Simulation summary

zirconium tetrachloride [P2/c, monoclinic] by hybrid DFT (HSE06) -> volume 35.5 Å³/atom [expt.: volume 27.82 Å³/atom (diffraction)]
LaVO4 [P21/c] by revPBE (remark: the highest polar mode's) -> TO phonon at Γ 838 cm⁻¹
γ(H)-Bi$_2$MoO$_6$ by DFT (LDA) -> electronic permittivity 6.03
Sr2CuO2Cl2 [I4/mmm] by B3LYP -> theoretical least direct gap 3.36 eV